ZnGeI₄, atomically thin sheet by PW91 -> ionization potential 5.62 eV
Pb₂Si₆CGe₇ (P3m1), at 0.5 GPa by DFT (PBEsol) -> density of states within about 0.4 eV of the Fermi level 0.211 states/eV per atom
InGa5N4As2 (Cm), +3% uniaxial strain along [010] by DFT (PBEsol) -> energy relative to the unstrained cell 6.757 meV/atom, uniaxial stress, positive in tension 4.854 GPa
VSSe, atomically thin sheet by PBE+U (remark: doubtful) -> ionization potential 6.36 eV
MoSSe, atomically thin sheet by DFT (PBE) -> ionization potential 5.58 eV
KTaO3 (Pm-3m), +0.8% biaxial strain in the (001) plane by DFT (PBEsol) (remark: without LO-TO splitting) -> highest zone-center phonon frequency 534 cm⁻¹ [measured: unstrained KTaO3 (Pm-3m): highest zone-centre phonon = 546 cm⁻¹ (single crystal, 300 K, hyper-Raman scattering)]
Hf₂NbCN₂ (Imm2) by optB88-vdW -> density of states within about 0.2 eV of the Fermi level 0.314 states/eV per atom
LuCrO₃ (R-3c) by DFT (PBE) -> density 8.494 g/cm³, mean distance to the nearest neighbour 2.006 Å, lattice constant a 5.425 Å, lattice constant c 12.65 Å, mean distance from the Lu site to its 3 nearest neighbours 2.151 Å